Simulation summary

InGaAl2O6 (space group R3), +1% uniaxial strain along [0001] by HSE06@PBE -> computed band gap 4.96 eV
In₃GaTeSe₃ (space group Cm), +2% axial strain in the [001] direction by HSE06@PBE -> computed band gap 0.70 eV
ordered Sn₁.₅Ge₀.₅C (space group P3m1), pressurized to 2 GPa by DFT-PBEsol -> computed band gap 0.00 eV
In2Ga3YN6 (space group P3m1), +0.75% biaxial strain in the (0001) plane by DFT-PBE -> computed band gap 0.61 eV
Na₂PO₈F (space group P3) by DFT (LDA) -> computed band gap 0.00 eV
ordered Si₀.₅Ge₀.₂₅Sn₀.₂₅ (space group Pm), +3% (010) biaxial strain by DFT-PBE -> computed band gap 0.00 eV
PbSi5C2Ge4 (space group Cm) by GFN1-xTB (tight binding) (remark: doubtful: so small a gap may close between the k-points) -> computed band gap 0.03 eV
ThCo₂Sn₂ (space group P4/nmm), (110)-layered antiferromagnetic order by DFT-r2SCAN -> computed band gap 0.00 eV
CdSiO₃ (space group C2/m) by PBE+D3(BJ) -> computed band gap 2.20 eV; vs expt.: CdSiO3 (P21/c): band gap = 5.1 eV (powder, 10 K, synchrotron UV-VUV luminescence excitation edge)
PbSiO₃ (space group Pm-3m), -0.8% (111) biaxial strain by GLLB-SC -> computed band gap 3.31 eV
HfSSe (space group P3m1), +0.5% (0001) biaxial strain by B3PW91 -> computed band gap 1.89 eV
NbWMo (space group Fmm2) by DFT-PBE -> computed band gap 0.00 eV
Sr₄ZrTi₃O₁₂ (space group Pmmm), pressurized to 4 GPa by DFT-PBEsol -> computed band gap 2.06 eV
Pb₃ZrTi₂O₉ (space group Pm), -0.8% (010) biaxial strain by PBE+U -> computed band gap 2.46 eV
ReMoS₆ (space group P4/mmm), pressurized to 4 GPa by vdW-DF-C09 -> computed band gap 0.00 eV
GaAlN2 (space group P3m1), at 5 GPa by DFT-PBE -> computed band gap 2.99 eV
Cs2CdSe2O6 (space group R-3m) by DFT-PBE -> computed band gap 4.06 eV
Ba3HfO5 (space group I4/mcm) by HSEsol -> computed band gap 3.83 eV
rocksalt PbSe, +3% strain along [110], no Poisson relaxation by GW (G₀W₀@PBEsol) -> computed band gap 0.65 eV; vs expt.: unstrained PbSe (NaCl type, Fm-3m): band gap = 0.26 eV (at L)
YAlO3 (space group R-3c), -1.5% biaxial strain in the (0001) plane by LDA (VWN) -> computed band gap 5.06 eV
SrMgSeTe (space group R3m), with the lattice vectors of BaMgSeTe by PBE0@PBE -> computed band gap 2.88 eV
α-NaS by DFT-PBEsol -> computed band gap 0.67 eV
InGaSSe, two-dimensional crystal, uniaxially strained by +1% along a shortest lattice vector by HSE03 -> computed band gap 1.97 eV
Ba₃WO₆ (space group R-3), -0.8% (0001) biaxial strain by PBE0@PBE -> computed band gap 5.47 eV